Crystal  Symmetry  Case  Theory  Calculated direct band gap [eV]  expt.
trigonal ordered Hg$_{0.5}$Zn$_{0.5}$Se  P3m1  (11-20)-oriented surface, 8.3-Å-thick slab  HSE06 hybrid DFT  2.127  -
trigonal AlN$_2$Y  P3m1  (11-20)-oriented surface, 6.9-Å-thick slab  HSEsol  2.581  -
zinc-blende CdSe  F-43m  (110) surface, 11.0 Å film  r2SCAN meta-GGA  1.653  bulk CdSe (zincblende, F-43m): band gap 1.67 eV
HfSnO4  P21/c  (010) surface, 9.6 Å film  r2SCAN meta-GGA  3.051  -
rhombohedral AlBiO$_3$  R3c  (11-20)-oriented surface, 5.4-Å-thick slab  r2SCAN meta-GGA  2.957  -
orthorhombic stannous oxide (SnO)  Pmn2$_1$  -  GLLB-SC  2.969  SnO (P4/nmm): smallest direct gap 2.27 eV
MgSiN2  P3m1  -  PBE0@PBE  3.558  MgSiN2 (Pna21): smallest direct gap 6.35 eV (film, optical transmittance)
β-germanium(IV) nitride  P6$_3$/m  -  revPBE+D3(BJ)  2.093  -
Ga5PAs4  R3m  (11-20) surface, 8.1 Å film  HSE06 hybrid DFT  2.012  bulk GaP0.2As0.8 (alloy, F-43m): band gap 1.65 eV (300 K, direct, electroreflectance)
trigonal Al$_2$As$_2$GaSb  P3m1  (11-20)-oriented surface, 8.3-Å-thick slab  HSE06 hybrid DFT  1.849  -
monoclinic AlGaO$_3$  -  (1 0 0)-oriented surface, 17.3-Å-thick slab  HSE06@PBE  5.200  AlGaO3 (alloy, R-3c): band gap 6.45 eV (film, XPS energy-loss onset)
trigonal CsF$_6$RbSn  P3m1  (11-20)-oriented surface, 12.4-Å-thick slab  revPBE  4.985  -
Pb2SnSeTe2  P-3m1  -  DFT (PBE)  0.440  -
indium(III) nitride (InN)  -  (11-20)-oriented surface, 7.2-Å-thick slab  B3LYP  1.636  bulk InN (P63mc): band gap 0.7 eV (300 K, direct)
InGaS2  R3m  -  HSE06 hybrid DFT  1.792  -
orthorhombic B$_2$InP$_3$  Imm2  (1 0 0)-oriented surface, 3.4-Å-thick slab  DFT (PBEsol)  1.613  -